Simulation summary

ordered Sn0.375Ge0.625 (P-4m2), (110) in-plane biaxial strain of +0.75% by PET-MAD-S 1.6 (machine-learned potential) => strain energy 0.654 meV/atom, mean in-plane stress σ_∥ (positive = tensile) 0.534 GPa
ordered Ga0.5Al0.5As (P21/m) by r2SCAN meta-GGA => B_0 68 GPa
Ag2ZnIn intermetallic (I-4m2) by DFT (PBEsol) => lowest zone-center optical phonon frequency (negative if imaginary) 84.76 1/cm, ρ_ab (phonon-limited, 300 K) 8.730 uOhm cm, phonon-limited resistivity along the c axis at 300 K 14.28 uOhm cm, λ_ep 0.414, electron MFP at 300 K 11.99 nm
RbSnSb (rubidium tin antimonide) (R3m), lattice parameters set to RbSnAs values by HSE12 => theoretical VBM–CBM gap 1.16 eV
zinc-blende boron monophosphide (F-43m), -2.4% [001] uniaxial strain by r2SCAN+rVV10 => average volume per atom 11.4 Å^3/atom; vs expt.: unstrained BP (F-43m): volume = 11.68 Å³/atom (diffraction)
Pd2Ge (palladium germanide) (P4/nmm) by MS0 => E_f -0.58 eV/atom
Zr4Al intermetallic (I4/m) by EAM (force field) => B_0 86 GPa
ScTiFe4 (F-43m) by DFT (PBEsol) (remark: doubtful) => average volume per atom 12.8 Å^3/atom